GGA-PBEsol run on W₄N₃ (I4/mmm), at 4 GPa finished: volume = 11 Å³ per atom
GGA-PBE run on wurtzite MgO (P6₃mc) finished: volume = 12 Å³ per atom; vs measured: MgO (Fm-3m): volume = 9.35 Å³/atom (300 K, diffraction)
rigid-ion Morse (force field) run on ordered Mg₀.₂Zn₀.₈O (P6₃mc) finished: volume = 12 Å³ per atom
PET-MAD-S 1.6 (machine-learned potential) run on Li2BiNbO6 (R3) finished: volume = 11 Å³ per atom
GGA-PBEsol run on MnNiP (P6̄2m), +2.4% biaxial strain in the (10-10) plane finished: volume = 11 Å³ per atom
revPBE+D3(BJ) run on ordered Mg₀.₇₅Cd₀.₂₅Se (P4̄3m) finished: volume = 26 Å³ per atom
PET-OMAD-S (machine-learned potential) run on Cs₂AgYI₆ (P4/mmm) finished: volume = 43 Å³ per atom
PET-OMat-S (machine-learned potential) run on Ti₂PbCN₂ (P3m1) finished: volume = 13 Å³ per atom
GGA-PBEsol run on AuScTe₂ (P3̄m1) finished: volume = 25 Å³ per atom
PET-OMat-S (machine-learned potential) run on ordered Sn₀.₅Ge₂.₅N₄ (Pm), +2.4% biaxial strain in the (001) plane finished: volume = 14 Å³ per atom
rigid-ion Morse (force field) run on GeSi3O8 (P-4) (remark: doubtful) finished: volume = 18 Å³ per atom
PBE+D3(BJ) run on ordered SnS₁.₅Se₀.₅ (Cm), +0.75% biaxial strain in the (100) plane finished: volume = 24 Å³ per atom
PET-MAD-S 1.6 (machine-learned potential) run on IrRh (Pmmm), -0.5% uniaxial strain along [001] finished: volume = 14 Å³ per atom
MACE-MPA-0 (machine-learned potential) run on stannite-type Cu₂CoSiS₄ finished: volume = 18 Å³ per atom; vs measured: volume = 17.87 Å³/atom (diffraction)
PET-MAD-S 1.6 (machine-learned potential) run on CoNi₃Si₈ (C2/m), +1.5% uniaxial strain along [010] finished: volume = 13 Å³ per atom
GGA-PBEsol run on ordered Sn₀.₂₅Ge₀.₃₇₅Si₀.₃₇₅ (P3m1) finished: volume = 24 Å³ per atom